Simulation summary

2H-Se2W, +1.12% [11-20]/[1-100] shear strain by r2SCAN+rVV10 -> mh* (harmonic average over directions) 0.828 m₀, E_strain 0.645 meV/atom, shearing stress (τ) 0.890 GPa; vs experiment: Se2W (1H monolayer, P63/mmc): hole mass 0.4 m_e (monolayer, doped, scanning SET compressibility)
Ag3Ga2Ni3 [Pmmm, orthorhombic] by r2SCAN+rVV10 -> calculated band gap Eg 0.0 eV